First-principles data

Crystal; Symmetry; System; Theory; Remark; Result; experiment
ZnMg2Te3; #9; -; DD-r2SCANH with spin-orbit coupling; -; calculated bandgap 3.20 eV; -
sodium stannate trihydrate (Na2Sn(OH)6); #148; -; hybrid DFT (HSE06); -; calculated smallest direct gap 5.62 eV; -
Pd6HfLa; #123; -; DFT (r2SCAN); -; "shear modulus 64 GPa; E-modulus 167 GPa"; -
Bi2Sb2Te3Se3; #160; -; r2SCAN+D4; -; bulk elastic modulus 29 GPa; -
Mg23Zn8ReTe32; P-42m; -; r2SCAN+rVV10; -; bulk elastic modulus 42 GPa; -
A15 trichromium silicide; -; -; DFT (r2SCAN); -; formation energy per atom -0.16 eV atom⁻¹; formation enthalpy -30 kcal/mol, or -0.325 eV/atom (298 K)
LaTmO3; Pnma; -; hybrid DFT (HSE06); 4f levels left out; calculated smallest direct gap 6.45 eV; -
hcp yttrium; -; (10-11) surface plane; DFT (r2SCAN); -; vacuum work function 3.14 eV; Y (P63/mmc): work function 3.1 eV (photoelectric measurement)
MnCuO2; #12; -; r2SCAN+rVV10; -; "calculated density 5.53 g/cc; energy above the lowest-energy combination of other phases 12 meV per atom; cohesive energy Ec 4.87 eV atom⁻¹"; density 5.46 g/cm³ (crednerite, calculated from X-ray cell)
Cu2ZnSnSeS3; Cm; -; DFT (r2SCAN); -; "calculated density 4.91 g/cc; energy above the lowest-energy combination of other phases 16 meV per atom; cohesive energy Ec 3.52 eV atom⁻¹"; -
SrCu5P3; Cmcm; -; DFT (r2SCAN); -; "calculated density 6.11 g/cc; energy above the lowest-energy combination of other phases -5 meV per atom; cohesive energy Ec 3.92 eV atom⁻¹; N(EF) 0.35 per eV per atom"; -
SnIn2ZnO6; #146; -; the study of doping limits (r2SCAN, against HSE06's band edges); -; "E_CBM − E_pin for n-type doping -0.81 eV; p-type Fermi level limit above Ev 2.43 eV; min(n-type doping limit below CBM, p-type doping limit above VBM) -0.81 eV"; -
D019 Ni3Zr; -; -; DFT (PBEsol); -; mean atomic volume 12.6 Å³/atom; volume 13.13 Å³/atom (diffraction)
barium calcium tungstate (Ba2CaWO6); #87; -; TASK; -; calculated Eg,dir^TASK − Eg,fund^TASK 0.02 eV; -
InCdCuSe3; #122; -; r2SCAN+rVV10; -; "calculated density 5.72 g/cc; energy above the lowest-energy combination of other phases 7 meV per atom; cohesive energy Ec 3.30 eV atom⁻¹"; -
In3HfMg2; #123; (001) surface plane; RPBE; on the Mg side of (001), next to Mg; "activation barrier Ea for dissociating gaseous H2 on the surface, calculated with the RPBE functional 0.598 eV; RPBE energy of the H2 dissociation transition state relative to the gas-phase molecule and clean surface 0.60 eV; dissociative chemisorption energy of H2 with fragments on neighbouring sites at the RPBE level -1.00 eV"; -
IrAuTe4; #10; -; r2SCAN+rVV10; -; mean atomic volume 26.6 Å³/atom; -
Bi3PbBa4O12; #12; -; DFT (r2SCAN); -; "calculated density 7.98 g/cc; energy above the lowest-energy combination of other phases 5 meV per atom; cohesive energy Ec 4.57 eV atom⁻¹; N(EF) 0.09 per eV per atom"; -
GaNb3Si; #65; -; DFT (r2SCAN); -; "Wulff shape elongation 1.01; equilibrium crystal shape (ECS) flatness 1; weighted surface energy of the Wulff shape 2.373 J/m^2; nanoparticle formation energy (size 5 nm) -0.306 eV atom⁻¹; sphericity of the Wulff shape 0.96"; -
Li3PaS4; P2/c; -; hybrid DFT (HSE06); -; calculated bandgap 2.78 eV; -
MgLu2S4; #227; -; DFT (r2SCAN); -; "shear modulus 29 GPa; E-modulus 76 GPa"; -
OsTh2; #164; -; r2SCAN+rVV10; -; mean atomic volume 30.1 Å³/atom; -
InCuNi2; #225; (110) surface plane, spin-unpolarized; DFT (r2SCAN); -; vacuum work function 4.64 eV; -
RbHgSb; P63/mmc; -; r2SCAN+rVV10; -; magnetic moment per atom 0.00 μ_B/atom; -